Simulation summary

triclinic ZnMgI3Br (P1)
functional: r2SCAN+D3(BJ)
calculated bandgap energy: 4.05 eV

monoclinic Al8P5Sb3 (Pm), +1.5% (010) biaxial strain
functional: B1WC
calculated bandgap energy: 1.11 eV

tetragonal AuCs3Br2 (I4/mmm)
functional: PBEsol
me*: 0.47 mₑ

rock-salt ZrN (Fm-3m), +1.6% biaxial strain in the (110) plane
functional: PET-MAD-S 1.6 (machine-learned potential)
volume: 12.4 Å³ per atom
observed: unstrained ZrN (Fm-3m): volume = 11.99 Å³/atom (diffraction)

Sr2HfO4 (Pbam), +3% biaxial strain in the (001) plane
functional: HSE06
unit-cell parameter a: 6.215 Å
b lattice parameter: 10.58 Å
lattice parameter c: 3.309 Å
mass per unit volume: 6.377 g/cm^3
mean nearest-neighbour (NN) spacing: 2.230 Å
minimum first-shell distance around O: 2.089 Å

cubic TlLi3 (Fm-3m), +1% (111) biaxial strain
functional: r2SCAN
calculated bandgap energy: 0.00 eV

Zn4SSe3 (P3m1)
functional: PBEsol
calculated minimum direct band gap: 1.343 eV

CdHg2Zn2S5 (R3m)
functional: vdW-DF
formation energy from the elements: -0.68 eV atom⁻¹

Cu2CdSnSe2Te2 (Fmm2)
functional: r2SCAN
lowest Γ-point phonon frequency excluding acoustic modes (imaginary reported as negative): 44.67 1/cm
average κL at 300 K: 4.054 W/mK
isotopically pure lattice thermal conductivity κ_pure at 300 K, averaged over x, y and z: 4.090 W/mK

cubic InAuAg2 (F-43m)
functional: PBEsol
density of electronic states g(E) within roughly 0.2 eV on either side of the Fermi level: 0.267 states/eV per atom
direction-averaged Drude plasma frequency: 8.369 eV
product of resistivity and electron mean free path, averaged over directions: 9.422 10⁻¹⁶ Ω m²

trigonal HfTlKF6 (P312)
functional: SCAN
formation energy from the elements: -3.40 eV atom⁻¹

B2Al4AsSb5 (P3m1)
functional: HSE06
calculated minimum direct band gap: 0.383 eV

TaNbW2BC (P1)
functional: vdW-DF-cx
density of electronic states g(E) within roughly 0.4 eV on either side of the Fermi level: 0.384 states/eV per atom

trigonal Sn2Sc6C (P-3m1)
functional: r2SCAN
volume: 20.7 Å³ per atom

γ-TaNO
functional: DD-r2SCANH
calculated minimum direct band gap: 3.873 eV
observed: smallest direct gap = 2.59 eV (powder, optical)

rhombohedral PbSn2Ir3 (R32)
functional: PBEsol
speed of sound (longitudinal, polycrystalline): 4.082 km s⁻¹
transverse sound velocity vt of the polycrystalline aggregate: 1.994 km s⁻¹
ΘD (elastic): 246.8 K

monoclinic CoNiSi2 (P21), at the lattice parameters of IrCoSi2
functional: mBEEF
calculated bandgap energy: 0.00 eV

KAgSnF6 (P312)
functional: SevenNet-0+D3(BJ) (machine-learned potential)
B0: 24 GPa

monoclinic SrBa5O2S4 (C2/m)
functional: SevenNet-0 (machine-learned potential)
formation energy from the elements: -2.22 eV atom⁻¹

monoclinic WMgO4 (P21/c)
functional: GAM
me*: 0.81 mₑ

tetragonal ZnPt4Ge2 (P4/mmm)
functional: optB88-vdW
density of electronic states g(E) within roughly 0.2 eV on either side of the Fermi level: 0.302 states/eV per atom

tetragonal InPdMg5 (P4/mmm)
functional: HSE06
formation energy from the elements: -0.33 eV atom⁻¹

orthorhombic Ga2Fe2Rh3Co (Fmmm)
functional: r2SCAN+rVV10
formation energy from the elements: -0.43 eV atom⁻¹

orthorhombic SiSn (Pnnm)
functional: r2SCAN
G_VRH: 42.19 GPa
E_VRH: 103.8 GPa
ν_VRH: 0.230
empirical-model Hv: 6.371 GPa
speed of sound (longitudinal, polycrystalline): 5.159 km s⁻¹